Simulation summary

Task: estimate the PBEsol result for tetragonal MoN in I4/mmm.
Answer: lattice constant a 2.825 Å, lattice constant c 11.41 Å, density 8.020 g/cm³, mean distance to the nearest neighbour 2.063 Å and shortest distance between two atoms 2.063 Å
In experiments on MoN (hexagonal), the density is 9.18 g/cm³ (theoretical (full) density).

Q: What does revPBE give for a neutral Ge vacancy in Si4GeC3 in P-43m (32-atom cell, from the pure elements) (remark: doubtful: it includes the strain energy of another functional's geometry)?
A: The defect formation energy is 0.4 eV.

Q: What does PBE+rVV10L give for Cl substituting for Te in zinc-blende CdTe in F-43m (1 in 16) (remark: doubtful: it includes the strain energy of another functional's geometry)?
A: The substitution energy is 0.1 eV.

Task: estimate the r2SCAN result for tetragonal ZnCr2O4 in I41/amd.
Answer: lattice constant a 5.904 Å and lattice constant c 8.251 Å
Experimentally, it has a = 5.889, c = 8.317 Å (6.9 K, synchrotron X-ray powder diffraction).

Task: estimate the r2SCAN result for Si-site Sb in cubic Cs2SiF6 in Fm-3m (sublattice concentration 1/4).
Answer: lattice constant a 8.972 Å, mean distance from the doped site to its 6 nearest neighbours 2.037 Å and change in volume per atom 2.948 %

Task: estimate the r2SCAN result for Sn-site Ga in rhombohedral SnGe in R-3m (sublattice concentration 1/14) (remark: doubtful: it includes the strain energy of another functional's geometry).
Answer: substitution energy -0.3 eV

Q: What does PBE give for a neutral Ta monovacancy in cubic TiTaRu2 in Fm-3m (32 atoms per supercell)?
A: The mean outward shift of the defect site's first shell of neighbours is 0.006 Å and the largest shift of a host atom is 0.106 Å.

Task: estimate the revTPSS result for orthorhombic Li2CdGeO4 in C2221 (remark: doubtful: it includes the strain energy of another functional's geometry).
Answer: energy of formation -1.7 eV/atom